Simulation summary

Compound, Space group, Case, Theory, Remark, Result, measured
Lu₃InN₄, C2/m, "neutral vacancy on the indium sublattice, 32-atom cell", DFT (PBEsol), doubtful, computed largest Eg near the Fermi energy 0.974 eV; computed E_LUMO − E_HOMO 0.000 eV, -
MgPbO₃, R3c, -, hybrid DFT (HSE06), -, computed largest Eg near the Fermi energy 2.038 eV; computed E_LUMO − E_HOMO 2.038 eV, -
Zn₃P₂S₈, P4̄n2, "aluminum-on-zinc substitution (site 2 of 2), 1 in 6", DFT (PBE), -, computed largest Eg near the Fermi energy 1.950 eV; computed E_LUMO − E_HOMO 0.000 eV, undoped Zn3P2S8 (P-4n2): band gap 3.12 eV (optical)
K₅RbS₆, Amm2, "neutral oxygen interstitial, 36-atom cell", DFT (PBE), -, computed largest Eg near the Fermi energy 1.346 eV; computed E_LUMO − E_HOMO 1.346 eV, -
wurtzite AlN, P63mc, "neutral N vacancy, 48-atom cell", HSE06@PBE, -, computed largest Eg near the Fermi energy 3.120 eV; computed E_LUMO − E_HOMO 0.863 eV; net spin magnetic moment per cell 1 μ_B; largest on-site spin moment 0.110 μ_B, "undoped AlN (adamantine, P63mc): band gap 6.2 eV (300 K)"
Mg₂AsI, R3m, "neutral vacancy on the arsenic sublattice, 28-atom cell", HSEsol, -, computed largest Eg near the Fermi energy 1.871 eV; computed E_LUMO − E_HOMO 0.147 eV; largest on-site spin moment 0.018 μ_B, -
HfSe₂, -, 2D sheet, hybrid DFT (HSE06), -, computed largest Eg near the Fermi energy 1.177 eV; computed E_LUMO − E_HOMO 1.177 eV, -
GaAl3O6, R3, "Zn substituting for Ga, 1 in 4", DFT (PBEsol), -, computed largest Eg near the Fermi energy 4.556 eV; computed E_LUMO − E_HOMO 0.000 eV, "GaAl3O6 (alloy, R-3c): band gap 7.88 eV (film, XPS energy-loss onset)"